DFT results

1. MoZrP in P-62m, no. 189: rSCAN DOS at the Fermi level 0.393 states/eV per atom
2. Zr5CN4 in I4/m: GGA-PBE DOS at the Fermi level 0.269 states/eV per atom
3. AuSbTe2 in R-3m, no. 166: GGA-PBE DOS at the Fermi level 0.373 states/eV per atom
4. Nb2SC in Imm2, no. 44: GGA-PBE DOS at the Fermi level 0.221 states/eV per atom, mean Fermi speed 3.254 10⁵ m/s
5. InCaAs in P-62m, no. 189: MS2 DOS at the Fermi level 0.508 states/eV per atom
6. Gd2MnCoPb2 in P-4m2: GGA-PBEsol DOS at the Fermi level 0.791 states/eV per atom, spin polarisation near the Fermi level 16.68 %, max. atomic spin moment ms 6.966 Bohr magnetons
7. CaCu5-type YCu5 in P6/mmm: GGA-PBEsol DOS at the Fermi level 0.553 states/eV per atom
8. Li3Mg in P63/mmc, no. 194: PBE+D3(BJ) (remark: doubtful) DOS at the Fermi level 0.379 states/eV per atom
9. InAgPdCo in F-43m, no. 216, at 4 GPa: GGA-PBE DOS at the Fermi level 2.003 states/eV per atom, mean Fermi speed 1.495 10⁵ m/s, spin polarisation near the Fermi level -82.33 %, max. atomic spin moment ms 1.664 Bohr magnetons
10. Cu3Au-type InPt3, under biaxial strain of +0.8% in the (111) plane: r²SCAN DOS at the Fermi level 0.756 states/eV per atom, mean Fermi speed 4.095 10⁵ m/s
11. MgAg3 in P63/mmc, on the lattice of MgCd3: PBE+D3(BJ) DOS at the Fermi level 0.261 states/eV per atom
12. fcc Ni: r²SCAN DOS at the Fermi level 1.160 states/eV per atom, mean Fermi speed 3.751 10⁵ m/s, spin polarisation near the Fermi level -76.62 %, modulus of rigidity (Hill average) 109.3 GPa, Hill-averaged Young's modulus 280.8 GPa, elastic stiffness coefficient c11 310.3 GPa; vs measured: shear modulus = 77 GPa, Young's modulus = 210 GPa (approximate), C11 = 248.1 GPa (single crystal, 300 K)
13. SnAgNi2 in Fm-3m, no. 225: GGA-PBEsol DOS at the Fermi level 0.541 states/eV per atom, mean Fermi speed 6.416 10⁵ m/s, modulus of rigidity (Hill average) 36.08 GPa, Hill-averaged Young's modulus 100.6 GPa, elastic stiffness coefficient c11 171.4 GPa, elastic stiffness coefficient c12 152.8 GPa
14. Mo in Fm-3m, no. 225: WC DOS at the Fermi level 1.282 states/eV per atom, mean Fermi speed 5.345 10⁵ m/s
15. ordered Hf0.5Zr0.5Se2 in R-3m, no. 166, under biaxial strain of -0.5% in the (0001) plane: GGA-PBEsol DOS at the Fermi level 0.354 states/eV per atom, E_strain 0.865 meV/atom, half-trace of the in-plane stress tensor (compression negative) -1.225 GPa
16. rutile TaO2: GGA-PBE DOS at the Fermi level 0.414 states/eV per atom, energy difference ΔE with respect to the I41/a phase 26.19 meV/atom
17. PtIrSi2 in Pmn21, no. 31: GGA-PBEsol DOS at the Fermi level 0.131 states/eV per atom
18. WReO6, sheet, on the lattice of WMoO6: GGA-PBE DOS at the Fermi level 0.217 states/eV per atom
19. Ag4ScLa3 in Im-3m, no. 229: GGA-PBE DOS at the Fermi level 0.921 states/eV per atom
20. fcc Cu, +3% strain along [111], no Poisson relaxation: PW91 DOS at the Fermi level 0.298 states/eV per atom, mean Fermi speed 11.18 10⁵ m/s, E_strain 6.855 meV/atom, σ (uniaxial, tension positive) 5.590 GPa
21. SbO2 in Fm-3m, no. 225, at 16 GPa: optB88-vdW DOS at the Fermi level 0.449 states/eV per atom, mean Fermi speed 4.087 10⁵ m/s
22. rocksalt ZrN, uniaxial [001] strain of +3%: PW91 DOS at the Fermi level 0.348 states/eV per atom, mean Fermi speed 9.758 10⁵ m/s, E_strain 14.98 meV/atom, σ (uniaxial, tension positive) 12.38 GPa
23. VTaGe2Si2 in Cm, no. 8: GGA-PBE DOS at the Fermi level 0.350 states/eV per atom
24. VZrC2 in P4/mmm, no. 123, under biaxial strain of -1.5% in the (001) plane: r²SCAN DOS at the Fermi level 0.477 states/eV per atom, mean Fermi speed 4.107 10⁵ m/s, E_strain 9.338 meV/atom, half-trace of the in-plane stress tensor (compression negative) -9.190 GPa